First-principles data

[r²SCAN] tetragonal NiTiY in P4/nmm: ρ (I ∥ a) at 300 K = 45 uOhm cm, c-axis resistivity at 300 K = 61 uOhm cm
[r²SCAN] orthorhombic AlPd2Sr in Pmmn: ρ (I ∥ a) at 300 K = 7.3 uOhm cm, resistivity ρb at T = 300 K = 8.6 uOhm cm, c-axis resistivity at 300 K = 45 uOhm cm
[r²SCAN] orthorhombic AlCu in Cmcm: ρ (I ∥ a) at 300 K = 5.0 uOhm cm, resistivity ρb at T = 300 K = 6.7 uOhm cm, c-axis resistivity at 300 K = 4.4 uOhm cm [measured: AlCu (C2/m): resistivity 8.7 μΩ cm (295 K); AlCu (body-centered orthorhombic): resistivity 11.4 μΩ cm]
[GGA-PBEsol] Ba4Nb14O23 in Cmmm: ρ (I ∥ a) at 300 K = 240 uOhm cm, resistivity ρb at T = 300 K = 130 uOhm cm, c-axis resistivity at 300 K = 33 uOhm cm
[r²SCAN] LaRhIr in Imma: ρ (I ∥ a) at 300 K = 36 uOhm cm, resistivity ρb at T = 300 K = 38 uOhm cm, c-axis resistivity at 300 K = 40 uOhm cm
[r²SCAN] InNTi2 MAX phase: ρ (I ∥ a) at 300 K = 33 uOhm cm, c-axis resistivity at 300 K = 36 uOhm cm
[r²SCAN] hexagonal Al3CaPd2 in P6/mmm: ρ (I ∥ a) at 300 K = 29 uOhm cm, c-axis resistivity at 300 K = 12 uOhm cm
[GGA-PBEsol] Co2FeAl in P4/mmm: ρ (I ∥ a) at 300 K = 5.0 uOhm cm, c-axis resistivity at 300 K = 6.2 uOhm cm
[r²SCAN] Zr2IrSi2 in P4/mbm: ρ (I ∥ a) at 300 K = 120 uOhm cm, c-axis resistivity at 300 K = 47 uOhm cm
[GGA-PBEsol] eta carbide (Fe2C): ρ (I ∥ a) at 300 K = 19 uOhm cm, resistivity ρb at T = 300 K = 17 uOhm cm, c-axis resistivity at 300 K = 38 uOhm cm
[PBEsol + SOC] orthorhombic SScTe in Cmcm: ρ (I ∥ a) at 300 K = 75 uOhm cm, resistivity ρb at T = 300 K = 180 uOhm cm, c-axis resistivity at 300 K = 9.2 uOhm cm
[r²SCAN] HP-LaPdSn: ρ (I ∥ a) at 300 K = 62 uOhm cm, c-axis resistivity at 300 K = 32 uOhm cm